α-CdSO4 (Pmn21, orthorhombic)
functional: HSE06 hybrid DFT
computed Eg^dir: 5.45 eV

triclinic CuWO4
functional: PBE0, Reuss's bound, as under hydrostatic pressure
bulk elastic modulus: 63 GPa
experiment: bulk modulus = 139 GPa (triclinic cuproscheelite, high-pressure powder x-ray diffraction)

orthorhombic SrBi2Nb2O9
functional: PBEsol, harmonic, on the crystal relaxed again in that
remark: without LO-TO splitting
highest-frequency Γ mode without LO–TO splitting: 870 cm^-1

otavite (CdCO3) (R-3c, rhombohedral)
functional: DFT (PBEsol)
formation energy from the elements: -1.41 eV per atom
experiment: formation enthalpy = -752.1 kJ/mol (otavite, 298.15 K, solubility)

Li(H2SeO3)(HSeO3) (Pc, monoclinic)
functional: optB86b-vdW
average volume per atom: 10.7 Å^3/atom
experiment: volume = 10.82 Å³/atom (diffraction)

LaCuOSe (P4/nmm, tetragonal), geometry: r2SCAN
functional: r2SCAN with independent particles and HSE06's gap, where absorption reaches 1 per μm
computed optical gap: 2.85 eV
experiment: band gap = 2.82 eV (tetragonal, direct)

AgVO2(IO3)2 (Pccn, orthorhombic)
functional: r2SCAN0
computed band gap Eg: 4.00 eV

K3B6O10Cl (R3m, rhombohedral), geometry: r2SCAN
functional: QSGW
computed band gap Eg: 10.11 eV

TlSe-type TlS
functional: HSE06, corrected for spin-orbit coupling
formation energy from the elements: -0.21 eV per atom
experiment: formation enthalpy = -52.72 kJ/mol (298 K)

Cu3CdTi4O12 (Im-3, cubic)
functional: r2SCAN+D3
average volume per atom: 10.0 Å^3/atom
experiment: volume = 10.09 Å³/atom (diffraction)

Y2Mo4O15 (P21/c, monoclinic), geometry: r2SCAN
functional: r2SCAN0
computed Eg^dir: 5.90 eV

LaOBr (P4/nmm, tetragonal)
functional: LAK
average volume per atom: 22.6 Å^3/atom
experiment: volume = 21.31 Å³/atom (diffraction)

Ba2V2Te2O11 (P21/m, monoclinic)
functional: r2SCANh
formation energy from the elements: -2.34 eV per atom

wurtzite CdSe, r2SCAN+rVV10 optimized structure
functional: G0W0@r2SCAN
computed band gap Eg: 1.82 eV
experiment: band gap = 1.73 eV (bulk)

half-Heusler LaPdBi
functional: rev-vdW-DF2
effective isotropic shear modulus μ: 33.2 GPa
polycrystalline Young's modulus E: 86.9 GPa
polycrystalline Poisson's ratio ν: 0.307
C11: 131 GPa
C12: 46.9 GPa
C13: 46.9 GPa
experiment: Young's modulus = 83 GPa (half-Heusler, polycrystal, spark plasma sintered, PEM)

layered perovskite Sr2RuO4
functional: r2SCAN+D3
average volume per atom: 13.6 Å^3/atom
experiment: volume = 13.60 Å³/atom (diffraction)

Fe4O5 (Cmcm)
functional: revPBE
effective isotropic shear modulus μ: 52.2 GPa
polycrystalline Young's modulus E: 142 GPa
polycrystalline Poisson's ratio ν: 0.356
C11: 279 GPa
C12: 121 GPa
C13: 108 GPa

Sr(N3)2 (Fddd, orthorhombic)
functional: r2SCAN meta-GGA
remark: of the electrons alone, at long wavelengths
index of refraction (n): 1.68
birefringence δ: 0.362

CsErZnTe3 (Cmcm, orthorhombic), r2SCAN+rVV10 optimized structure
functional: DD-RSH-CAM
remark: 4f levels left out
computed band gap Eg: 2.44 eV
experiment: band gap = 2.12 eV (orthorhombic, approximate)

BaHgS2 (Pmc21, orthorhombic), r2SCAN+rVV10 optimized structure
functional: PBE0
computed band gap Eg: 2.60 eV

PbVO3Cl (Pnma, orthorhombic)
functional: r2SCAN0
computed band gap Eg: 4.31 eV
experiment: band gap = 2.25 eV (powder, diffuse reflectance)

spinel ZnMn2O4
functional: revPBE
formation energy from the elements: -1.52 eV per atom
experiment: formation enthalpy = -1337 kJ/mol (hetaerolite, 298.15 K)

rutile SnO2 (P42/mnm)
functional: DFT (PBEsol)
average volume per atom: 12.2 Å^3/atom
experiment: volume = 11.91 Å³/atom (diffraction)

perovskite KNiF3
functional: LAK
remark: in its own antiferromagnetic order
magnetic moment: 0.00 μB/atom

jeppeite (K2Ti6O13) (C2/m)
functional: PBE0
computed band gap Eg: 5.31 eV
experiment: band gap = 3.5 eV (powder)

BiCdO2Cl (P21/m, monoclinic)
functional: DFT (PBEsol)
formation energy from the elements: -1.24 eV per atom

Na2W2O7 (Cmce, orthorhombic)
functional: revPBE
unit-cell parameter a: 7.330 Å
b-axis lattice constant: 12.381 Å
c-axis length: 15.351 Å
experiment: a = 7.216, b = 11.899, c = 14.716 Å (diffraction, on the paper's own axes)

monazite CePO4
functional: B3LYP
computed band gap Eg: 4.49 eV

gamma-AgI
functional: revPBE
remark: of the electrons alone, at long wavelengths
index of refraction (n): 2.19
birefringence δ: 0.000
experiment: refractive index = 2.22 (sphalerite, at 589 nm); AgI (iodyrite, P63mc): size of the birefringence = 0.01 (single crystal, at 589 nm)

Rb3Sb2Br9 (P-3m1, trigonal)
functional: AM05
formation energy from the elements: -1.13 eV per atom

xenotime HoPO4
functional: DFT-LDA
effective isotropic shear modulus μ: 72.7 GPa
polycrystalline Young's modulus E: 191 GPa
polycrystalline Poisson's ratio ν: 0.316
C11: 328 GPa
C12: 40.0 GPa
C13: 111 GPa
experiment: Young's modulus = 170 GPa (polycrystal, 98% dense), Poisson's ratio = 0.299 (polycrystal, 98% dense)

LaNiC2 (Amm2)
functional: revTPSS
longitudinal sound speed cl: 6.14 km/s
transverse sound velocity: 3.51 km/s
Debye temperature: 482 K
experiment: Debye temperature = 445 K (orthorhombic Amm2, calorimetric, low-temperature specific heat)